First-principles data

Task: estimate the r2SCAN+U result for cadmium manganite (CdMn2O4) in I41/a, #88.
Answer: largest atomic moment 3.38 μB, magnetisation 1.11 T and lead of parallel spins over the best other order 3.8 meV per magnetic atom

Task: estimate the r2SCAN+U+rVV10 result for FeHPO4 in P21, #4.
Answer: largest atomic moment 3.37 μB, magnetisation 0.00 T and lead of parallel spins over the best other order -10 meV per magnetic atom

Task: estimate the r2SCAN+U+rVV10 result for MnCuRb2Cl6 in Cmcm, #63.
Answer: largest atomic moment 4.34 μB, magnetisation 0.20 T, size of the spin polarisation at Fermi level 100 % and lead of parallel spins over the best other order 75 meV per magnetic atom

Task: estimate the r2SCAN result for MnMo2O4 in Ima2.
Answer: largest atomic moment 3.93 μB and magnetisation 0.00 T

Task: estimate the r2SCAN+U result for LiNiNbO4 in C2/m.
Answer: largest atomic moment 1.68 μB, magnetisation 0.00 T and lead of parallel spins over the best other order -12.3 meV per magnetic atom

Task: estimate the r2SCAN result for Mn2LiSbO6 in P312, #149.
Answer: largest atomic moment 4.08 μB, magnetisation 0.22 T and lead of parallel spins over the best other order -42 meV per magnetic atom

Q: What does r2SCAN give for Ni3MnN in Pm-3m, #221?
A: The largest atomic moment is 4.13 μB, the magnetisation is 1.19 T, the size of the spin polarisation at Fermi level is 67 % and the lead of parallel spins over the best other order is 57 meV per magnetic atom.

Task: estimate the PBE result for CrBa3Te4Br in I4/mcm, #140.
Answer: largest atomic moment 2.82 μB, magnetisation 0.00 T and lead of parallel spins over the best other order -3 meV per magnetic atom

Q: What does r2SCAN give for Ag2Cs4F13 in P4/mmm, #123?
A: The largest atomic moment is 0.73 μB, the magnetisation is 0.03 T and the lead of parallel spins over the best other order is 0.0 meV per magnetic atom.

Q: What does r2SCAN give for Na3FeO2 in Fmmm?
A: The largest atomic moment is 2.60 μB, the magnetisation is 0.00 T and the lead of parallel spins over the best other order is -28 meV per magnetic atom.

Q: What does PBE give for Y3FeO6 in Cmc21?
A: The largest atomic moment is 3.46 μB, the magnetisation is 0.00 T and the lead of parallel spins over the best other order is -2 meV per magnetic atom.

Task: estimate the HSE06 result for PtNiLi2O4 in P2/m, #10.
Answer: largest atomic moment 1.70 μB, magnetisation 0.00 T and lead of parallel spins over the best other order -2 meV per magnetic atom

Task: estimate the HSE06 result for alpha-MnSe in Fm-3m.
Answer: largest atomic moment 4.49 μB, magnetisation 0.00 T and lead of parallel spins over the best other order -56 meV per magnetic atom

Q: What does r2SCAN give for SrMn2As2 in P-3m1?
A: The largest atomic moment is 4.07 μB, the magnetisation is 0.00 T and the lead of parallel spins over the best other order is -305 meV per magnetic atom.
In the lab, it shows an ordered moment of 3.6 μB (trigonal CaAl2Si2-type, for Mn, neutron diffraction).

Q: What does r2SCAN+U give for NiBO3 in R-3, #148?
A: The largest atomic moment is 1.62 μB, the magnetisation is 0.28 T and the lead of parallel spins over the best other order is 17.4 meV per magnetic atom.

Task: estimate the PBE result for MnCuO2 in C2/m, #12.
Answer: largest atomic moment 3.11 μB, magnetisation 0.00 T and lead of parallel spins over the best other order -83 meV per magnetic atom
In the lab, it shows an ordered moment of 3.03 μB (for Mn, roughly, at 4 K, by neutron diffraction, on a powder).

Task: estimate the PBE result for Hf2Ag3F14 in C2/m, #12.
Answer: largest atomic moment 0.55 μB, magnetisation 0.00 T and lead of parallel spins over the best other order -16 meV per magnetic atom

Q: What does HSE06 give for VMnLa2O6 in P21/c, #14?
A: The largest atomic moment is 4.15 μB, the magnetisation is 0.00 T and the lead of parallel spins over the best other order is -4 meV per magnetic atom.

Task: estimate the r2SCAN result for tetragonal Tl-2201.
Answer: largest atomic moment 0.46 μB, magnetisation 0.00 T, size of the spin polarisation at Fermi level 0.0 % and lead of parallel spins over the best other order -38 meV per magnetic atom

Q: What does r2SCAN give for MnTl4S3 in P-3m1, #164?
A: The largest atomic moment is 4.39 μB, the magnetisation is 0.00 T and the lead of parallel spins over the best other order is -8 meV per magnetic atom.

Task: estimate the r2SCAN+U+rVV10 result for Mn4NBr5 in I-4, #82.
Answer: largest atomic moment 3.90 μB, magnetisation 0.00 T and lead of parallel spins over the best other order -85 meV per magnetic atom

Task: estimate the r2SCAN result for BaMn2(PO4)2 in P1.
Answer: largest atomic moment 4.08 μB, magnetisation 0.00 T and lead of parallel spins over the best other order -12 meV per magnetic atom

Task: estimate the r2SCAN result for BiTiCa in P4/nmm, #129.
Answer: largest atomic moment 1.27 μB, magnetisation 0.00 T, size of the spin polarisation at Fermi level 0.0 % and lead of parallel spins over the best other order -65 meV per magnetic atom

Q: What does r2SCAN give for Co3LiO4 in Pmn21, #31?
A: The largest atomic moment is 2.46 μB, the magnetisation is 0.00 T, the size of the spin polarisation at Fermi level is 0.0 % and the lead of parallel spins over the best other order is -104 meV per magnetic atom.

Q: What does r2SCAN give for Fe2CoPd in R-3m?
A: The largest atomic moment is 3.14 μB, the magnetisation is 1.88 T, the size of the spin polarisation at Fermi level is 73 % and the lead of parallel spins over the best other order is 59 meV per magnetic atom.

Q: What does r2SCAN give for A15 V3Ge in Pm-3n, #223 (remark: the magnetic order is undecided)?
A: The largest atomic moment is 0.12 μB, the magnetisation is 0.11 T, the size of the spin polarisation at Fermi level is 33 % and the lead of parallel spins over the best other order is 1 meV per magnetic atom.

Q: What does r2SCAN+U give for MoBeLiO3 in P63mc, #186?
A: The largest atomic moment is 1.08 μB, the magnetisation is 0.00 T, the size of the spin polarisation at Fermi level is 0.0 % and the lead of parallel spins over the best other order is -346 meV per magnetic atom.

Q: What does r2SCAN give for MgReO3 in R3c?
A: The largest atomic moment is 1.30 μB, the magnetisation is 0.00 T and the lead of parallel spins over the best other order is -227 meV per magnetic atom.

Q: What does PBEsol give for Co3NaO6 in Cm, #8 (remark: the magnetic order is undecided)?
A: The largest atomic moment is 0.51 μB, the magnetisation is 0.00 T, the size of the spin polarisation at Fermi level is 0.0 % and the lead of parallel spins over the best other order is 0.0 meV per magnetic atom.

Q: What does r2SCAN+U+rVV10 give for molybdenum trichloride (MoCl3) in P63/mcm, #193?
A: The largest atomic moment is 2.09 μB, the magnetisation is 0.00 T and the lead of parallel spins over the best other order is -144 meV per magnetic atom.

Q: What does r2SCAN+U+rVV10 give for brownmillerite-type Fe2Sr2O5 in Ima2, #46?
A: The largest atomic moment is 3.89 μB, the magnetisation is 0.00 T and the lead of parallel spins over the best other order is -242 meV per magnetic atom.
Experimentally, Fe2Sr2O5 (Pnma) has an ordered moment of 4.5 μB (for Fe, 77 K).

Task: estimate the r2SCAN+rVV10 result for NaCrTi2O6 in C2/m (remark: the magnetic order is undecided).
Answer: largest atomic moment 2.36 μB, magnetisation 0.28 T and lead of parallel spins over the best other order 0.0 meV per magnetic atom